Computed values

crystal  symmetry  theory  remark  theoretical minimum direct band gap [eV]  observed
metamunirite (sodium vanadium trioxide)  -  r2SCAN  -  3.44  NaVO3 (C2/c): band gap = 3.1 eV (powder, 295 K, diffuse reflectance)
RbTlTa2O6  Imma  HSE06  -  2.34  -
rhombohedral TmOF  -  HSE06  4f levels left out  7.03  -
LuN  Fm-3m  HSE06  -  1.58  smallest direct gap = 1.55 eV (optical absorption edge)